{"formula": "monoclinic Ta4CN", "sg": "P2_1/m, monoclinic", "xc": "GGA-PBEsol", "V/N [Å³/atom]": 13.4}
{"formula": "trigonal KNa3Te2O6", "sg": "P-3, trigonal", "xc": "GGA-PBEsol", "V/N [Å³/atom]": 16.1}
{"formula": "Ga2Al2As3P", "sg": "Fmm2", "xc": "PW91", "V/N [Å³/atom]": 23.0}
{"formula": "Sb3GaS4Te2", "sg": "Cm", "xc": "r²SCAN+D4", "V/N [Å³/atom]": 26.4}
{"formula": "orthorhombic Ag2O3", "sg": "Fdd2, orthorhombic", "xc": "r²SCAN", "V/N [Å³/atom]": 12.5, "observed": "volume 12.36 Å³/atom (diffraction)"}
{"formula": "cubic InN", "xc": "GGA-PBE", "V/N [Å³/atom]": 16.1, "observed": "InN (P63mc): volume 15.39 Å³/atom (diffraction)"}
{"formula": "NaAgO", "sg": "I4/mmm", "xc": "GGA-PBEsol", "V/N [Å³/atom]": 16.9, "observed": "volume 17.43 Å³/atom (diffraction)"}
{"formula": "2H-WS2", "sg": "P63/mmc", "xc": "LDA", "V/N [Å³/atom]": 17.0, "observed": "volume 17.68 Å³/atom (diffraction)"}